Simulation summary

crystal	space group	system	theory	remark	calculated E<sub>g</sub> [eV]	lab value
ordered Sc<sub>0.6</sub>In<sub>0.4</sub>N	C2/m, no. 12	-	evGW0@r2SCAN	-	2.64	-
Si<sub>5</sub>C<sub>3</sub>Ge<sub>2</sub>	I-4m2, no. 119	+0.8% biaxial strain in the (001) plane	r2SCAN-L	-	0.00	-
Ru<sub>3</sub>As<sub>2</sub>	P-3m1, no. 164	-	r2SCAN	-	0.00	-
ErCsS<sub>2</sub>	R-3m, no. 166	-2.4% biaxial strain in the (0001) plane	HSE06	doubtful: the run may have ended in a false, metastable or unconverged electronic or spin state	0.86	-
TiBa<sub>2</sub>OS<sub>3</sub>	Immm, no. 71	-	DD-PBE0	-	1.70	-
Ca2Rh3Al	R-3m	-	AM05	-	0.00	-
Al<sub>4</sub>CuPd<sub>2</sub>	P4/mmm, no. 123	-	PBEsol+SOC	-	0.00	-
Sn<sub>2</sub>Zn<sub>2</sub>P<sub>3</sub>As	C2, no. 5	-	PBEsol	-	0.55	-
Ba<sub>4</sub>PO	P2/m, no. 10	-	HSE06	-	0.00	-
Cs2SCl4Br2	I4/mmm	-	HISS+SOC	-	2.68	-
ScSbNi<sub>2</sub>O<sub>6</sub>	R3, no. 146	-1.5% biaxial strain in the (11-20) plane	evGW0@r2SCAN	not the ground state; doubtful: the step to a band edge, which was taken from another method's bands, may not hold here	4.37	-
Nb<sub>2</sub>SrBa<sub>3</sub>O<sub>9</sub>	P-3m1, no. 164	-1.2% biaxial strain in the (0001) plane	M08-SO	-	7.46	-
Nb2Ru3Co	R-3m	-	AM05	-	0.00	-
Rb3KI4	Cmmm	-	HSE06	-	4.84	-
PtHfS<sub>4</sub>	C2/m, no. 12	-	RS-DDH	-	1.25	-
PdPbF6	R-3	+2% biaxial strain in the (0001) plane, other dimensions held	HSE06	doubtful: it relaxed to a cell whose proportions differ from the given one's by over 8%	3.52	-
delafossite InAgO<sub>2</sub>	-	-2.4% uniaxial strain along [1-100]	rMS-RPBEl	-	0.24	unstrained InAgO2 (R-3m): optical gap 1.9 eV (optical onset)
Zr<sub>2</sub>Ta<sub>2</sub>GeSi	P4mm, no. 99	-	optPBE-vdW	-	0.00	-
CaGeS<sub>2</sub>	Pm, no. 6	on the lattice of CaGeSe2	HSE06	-	1.37	-
B<sub>2</sub>Al<sub>2</sub>NAsP<sub>2</sub>	C2, no. 5	-	r2SCAN	-	0.56	-
Ga<sub>3</sub>InAu<sub>4</sub>Hf<sub>4</sub>	P-43m, no. 215	at 4 GPa	DD-r2SCANH	-	0.86	-
Cu2As	P4/nmm	-	rMS-RPBEl	-	0.00	-
ZrAuCuAl	F-43m	-	HISS	-	0.00	-
PbSc<sub>2</sub>Ge	Pm, no. 6	-	HSE06	-	0.00	-
ordered Si<sub>0.5</sub>Ge<sub>0.5</sub>S	Cm, no. 8	-	vdW-DF3-opt2	doubtful: so small a gap may close between the k-points	0.09	-
ordered BaSe<sub>0.75</sub>Te<sub>0.25</sub>	I4/mmm, no. 139	-	r2SCAN+D3(BJ)	-	2.21	-
SnSrS<sub>2</sub>	R-3m, no. 166	-	HSE06	-	1.91	-
InRh	R-3m, no. 166	-	r2SCAN	-	0.00	-
IF<sub>5</sub>	Cmc2<sub>1</sub>, no. 36	-	GW (G₀W₀@r2SCAN)	-	8.60	-
NaLi5H4At2	C222	-	DSH	-	4.79	-
CdYCsI<sub>6</sub>	P312, no. 149	-	PBE0-1/3	-	4.79	-
SbAsN<sub>6</sub>	R3, no. 146	+1.5% uniaxial strain along [11-20]	PBEsol	-	0.76	-